Calculated properties

Task: estimate the PBE+U result for LiNa₂NiO₃ (space group No. 136).
Answer: lattice parameter a 8.885 angstrom and lattice parameter c 4.462 angstrom

Q: What does PBE give for HfN₄NbTa₂ (space group No. 65) (under an applied pressure of 3 GPa)?
A: The lattice parameter a is 6.264 angstrom, the cell length b is 8.859 angstrom, the lattice parameter c is 3.140 angstrom, the volumetric mass density is 13.14 g/cm³, the mean nearest-neighbour (NN) spacing is 2.208 angstrom and the minimum first-shell coordination distance d_min of Nb is 2.228 angstrom.

Q: What does PBEsol give for CdHg₂ (space group No. 139)?
A: The lattice parameter a is 3.932 angstrom and the volumetric mass density is 12.66 g/cm³.
In experiments on CdHg2 (I4/mmm), a = 3.965, c = 8.607 Å (C11b).

Task: estimate the PBEsol result for MoO₆Sr₂Ti (space group No. 123).
Answer: lattice parameter a 3.909 angstrom, lattice parameter c 7.913 angstrom, volumetric mass density 5.699 g/cm³ and mean nearest-neighbour (NN) spacing 2.106 angstrom

Task: estimate the PBEsol result for CGa₂S (space group No. 160) (under uniaxial strain of +1% in the [0001] direction).
Answer: lattice parameter a 3.500 angstrom, lattice parameter c 18.54 angstrom, volumetric mass density 4.650 g/cm³, mean nearest-neighbour (NN) spacing 2.089 angstrom, minimum first-shell coordination distance d_min of C 1.977 angstrom and maximum distance from C to its first-shell neighbors 2.051 angstrom

Q: What does PBE give for BiNaP₂Se₆ (space group No. 4) ((001) in-plane biaxial strain of -1%)?
A: The lattice parameter a is 6.978 angstrom, the cell length b is 7.527 angstrom, the lattice parameter c is 10.13 angstrom, the volumetric mass density is 4.796 g/cm³, the mean nearest-neighbour (NN) spacing is 2.359 angstrom and the minimum first-shell coordination distance d_min of Bi is 2.878 angstrom.

Q: What does PBEsol give for In3Ga2P3As2 (space group R3m) (at 4 GPa)?
A: The lattice parameter a is 4.018 angstrom, the lattice parameter c is 49.49 angstrom, the volumetric mass density is 5.233 g/cm³, the mean nearest-neighbour (NN) spacing is 2.445 angstrom, the minimum first-shell coordination distance d_min of In is 2.482 angstrom and the maximum distance from In to its first-shell neighbors is 2.528 angstrom.

Task: estimate the PBEsol result for Co₃GeHf₃Si₂ (space group No. 174).
Answer: lattice parameter a 6.245 angstrom, lattice parameter c 3.784 angstrom, volumetric mass density 10.93 g/cm³, mean nearest-neighbour (NN) spacing 2.489 angstrom, minimum first-shell coordination distance d_min of Co 2.401 angstrom and maximum distance from Co to its first-shell neighbors 3.028 angstrom

Q: What does LDA give for Fe₂Pt₃ (space group No. 166) (without spin polarization) (remark: doubtful)?
A: The lattice parameter a is 2.633 angstrom, the lattice parameter c is 32.30 angstrom, the volumetric mass density is 17.91 g/cm³ and the mean nearest-neighbour (NN) spacing is 2.495 angstrom.

Q: What does r²SCAN give for a two-dimensional crystal of GaInSSe?
A: The lattice parameter a is 3.802 angstrom, the mean nearest-neighbour (NN) spacing is 2.502 angstrom, the vertical distance between the top and bottom atoms is 4.995 angstrom, the minimum first-shell coordination distance d_min of Ga is 2.406 angstrom and the maximum distance from Ga to its first-shell neighbors is 2.622 angstrom.

Q: What does PBEsol give for AgFeLiNi₃O₈ (space group No. 160)?
A: The lattice parameter a is 5.839 angstrom, the lattice parameter c is 14.07 angstrom, the volumetric mass density is 5.692 g/cm³ and the mean nearest-neighbour (NN) spacing is 1.917 angstrom.

Task: estimate the PBEsol result for CuSn (space group P6/mmm) (+2.4% biaxial strain in the (0001) plane).
Answer: lattice parameter a 5.476 angstrom, lattice parameter c 4.384 angstrom, volumetric mass density 7.973 g/cm³, mean nearest-neighbour (NN) spacing 2.709 angstrom, minimum first-shell coordination distance d_min of Sn 2.703 angstrom and maximum distance from Sn to its first-shell neighbors 3.162 angstrom

Q: What does r²SCAN give for GaAlNSb (space group Pmm2)?
A: The lattice parameter a is 3.197 angstrom, the cell length b is 4.012 angstrom, the lattice parameter c is 5.740 angstrom, the volumetric mass density is 5.243 g/cm³ and the mean nearest-neighbour (NN) spacing is 2.135 angstrom.

Task: estimate the rev-vdW-DF2 result for BGaNP (space group No. 187).
Answer: lattice parameter a 3.504 angstrom, lattice parameter c 6.609 angstrom, volumetric mass density 2.967 g/cm³ and mean nearest-neighbour (NN) spacing 2.023 angstrom

Task: estimate the PBE+D3(BJ) result for dibismuth tritelluride (space group No. 166) ((0001) in-plane biaxial strain of -2%).
Answer: lattice parameter a 4.300 angstrom, lattice parameter c 30.93 angstrom, volumetric mass density 8.056 g/cm³, mean nearest-neighbour (NN) spacing 3.087 angstrom, minimum first-shell coordination distance d_min of Bi 3.053 angstrom and maximum distance from Bi to its first-shell neighbors 3.226 angstrom
Experiment gives unstrained Bi2Te3 (R-3m) a = 4.395, c = 30.44 Å (diffraction). Experiment gives unstrained Bi2Te3 (rhombohedral, R-3m) a density of 7.7 g/cm³ (293 K).

Q: What does r²SCAN give for A15 Mo3Si (space group Pm-3n)?
A: The lattice parameter a is 4.891 angstrom, the volumetric mass density is 8.967 g/cm³ and the mean nearest-neighbour (NN) spacing is 2.518 angstrom.
In the lab, it shows a = 4.89 Å and a density of 8.9 g/cm³ (A15).

Task: estimate the r²SCAN result for GePd₃Si₂Ti₃ (space group No. 189) ((0001) in-plane biaxial strain of -3.6%).
Answer: lattice parameter a 6.217 angstrom, lattice parameter c 3.919 angstrom, volumetric mass density 7.489 g/cm³, mean nearest-neighbour (NN) spacing 2.460 angstrom, minimum first-shell coordination distance d_min of Ti 2.641 angstrom and maximum distance from Ti to its first-shell neighbors 3.212 angstrom

Q: What does PBEsol give for MnSe (space group R-3m) (-1.5% biaxial strain in the (0001) plane)?
A: The lattice parameter a is 3.698 angstrom, the lattice parameter c is 9.275 angstrom, the volumetric mass density is 6.074 g/cm³, the mean nearest-neighbour (NN) spacing is 2.636 angstrom, the minimum first-shell coordination distance d_min of Se is 2.636 angstrom and the maximum distance from Se to its first-shell neighbors is 2.636 angstrom.
Measurements on unstrained MnSe (Fm-3m) find a density of 5.55 g/cm³ (288 K).

Q: What does rev-vdW-DF2 give for Ge₂InSbTe₅ (space group No. 156)?
A: The lattice parameter a is 4.244 angstrom, the lattice parameter c is 17.17 angstrom, the volumetric mass density is 6.321 g/cm³ and the mean nearest-neighbour (NN) spacing is 2.932 angstrom.
Experiment gives Ge2InSbTe5 (trigonal, P-3m1) a density of 6.4356 g/cm³ (X-ray density from lattice parameters).

Task: estimate the PBE result for Ca₃GeS (space group No. 221).
Answer: lattice parameter a 5.261 angstrom, volumetric mass density 2.565 g/cm³ and mean nearest-neighbour (NN) spacing 2.848 angstrom

Q: What does r²SCAN give for MgVAsO6 (space group Cm) (at 4.5 GPa)?
A: The lattice parameter a is 9.072 angstrom, the cell length b is 3.512 angstrom, the lattice parameter c is 6.408 angstrom, the volumetric mass density is 4.401 g/cm³, the mean nearest-neighbour (NN) spacing is 1.751 angstrom and the minimum first-shell coordination distance d_min of As is 1.695 angstrom.

Q: What does PBE give for CaISb (space group No. 69)?
A: The lattice parameter a is 7.481 angstrom, the cell length b is 9.434 angstrom, the lattice parameter c is 11.60 angstrom, the volumetric mass density is 4.685 g/cm³ and the mean nearest-neighbour (NN) spacing is 3.038 angstrom.

Q: What does PBE give for CuCo2AlO4 (space group C2/m) (at 6 GPa)?
A: The lattice parameter a is 11.62 angstrom, the cell length b is 2.842 angstrom, the lattice parameter c is 4.900 angstrom, the volumetric mass density is 5.645 g/cm³, the mean nearest-neighbour (NN) spacing is 1.887 angstrom and the change in cell volume is -3.242 %.

Q: What does PBEsol give for Ba2TiMoO6 (space group P4/mmm)?
A: The lattice parameter a is 3.978 angstrom, the lattice parameter c is 8.033 angstrom, the volumetric mass density is 6.721 g/cm³ and the mean nearest-neighbour (NN) spacing is 2.149 angstrom.